With DFT (PBE), we obtain for an In_Ga center (site 1 of 2) in defect chalcopyrite ZnGa2Te4 (substitution level 1/10) a computed largest eigenvalue gap in the neighborhood of the Fermi level of 1.024 eV and a computed E_gap (HOMO-LUMO) of 1.024 eV. In experiments on undoped ZnGa2Te4 (defect chalcopyrite, I-4), the band gap is 1.35 eV (298 K). Calculations on ScInO3(0001) surface (R-3, No. 148) (film 14.5 angstroms in thickness) with DFT-LDA yield a computed smallest valence-to-conduction band gap at the same k-point of 2.678 eV. Calculations on a Hf_Lu center (site 2 of 3) in LaLuO3 (P3m1, No. 156) (with 11.1% hafnium) with PBE0 yield a computed largest eigenvalue gap in the neighborhood of the Fermi level of 5.030 eV, a net magnetic moment of the simulation cell (spin only) of 1 μB and a highest spin moment of any atom of 0.082 μB. In the lab, undoped LaLuO3 (perovskite, Pnma) shows an optical gap of 5.6 eV. With PET-OMat-S (machine-learned potential), we obtain for ordered Ge0.75Sn0.25 (R3m, No. 160) a volume of 27 Å3/atom. Calculations on Nb substituting for Ta in TiTaC2 (P4/mmm) (1 in 8) with DFT (PBE) yield an energy of substitution of 0.2 eV. With DFT-LDA, we obtain for FeB-type TiSi(100) surface (Pnma, No. 62) (film 9.8 angstroms in thickness) (remark: doubtful: it includes the strain energy of another functional's geometry) a specific surface energy of 2.6 J/m2. With DFT-LDA, we obtain for K2PtS2 (Immm, No. 71) a volume of 23 Å3/atom. As measured, it has a volume of 23.82 Å³/atom (diffraction). Calculations on an Y_Sc center in ScFe2 (Fd-3m, No. 227) (substitution level 1/8) with DFT (PBE) (remark: doubtful: the average over energy may be far from the value at the Fermi level itself, and can even change the other way) yield a spin polarisation of the electronic states near the Fermi level of 1.47 %. Calculations on TiGe2SiO8 (Pmmn, No. 59) with rigid-ion Morse (force field) yield a bulk modulus B0 of 272 GPa. Calculations on ordered Sr0.75Ca0.25 (P63/mmc, No. 194) with r2SCAN meta-GGA yield a computed band gap Eg of 0.0 eV. Calculations on the (100) surface of InGa2As3 (Imm2) (4.1 Å film) with DFT (PBE) yield an ionization energy of 5.2 eV. With PET-OMAD-S (machine-learned potential), we obtain for TiN (P63/mmc, No. 194) a formation energy from the elements of -1.9 eV/atom. When TiN (cubic, Fm-3m) is measured, the formation enthalpy is -338 kJ/mol, or -1.75 eV/atom (298 K).